Computed values

1. AcEuO3 [Pnma]: the Hubbard-I limit (on PBEsol, with multiplets scaled to measurement) Hubbard-I lanthanide valency 3, E_CT (VB → 4f) 3.3 eV